Experiment gives ZnS (zincblende, F-43m) at ambient pressure a band gap of 3.85 eV (19 K, measured value quoted from literature). With DFT-LDA, we obtain for zinc-blende ZnS (F-43m) (at 10 GPa) a theoretical min. direct gap of 2.552 eV. Calculations on Li3As (P63/mmc) (+2% uniaxial strain along [0001]) with B3LYP yield a theoretical min. direct gap of 2.986 eV.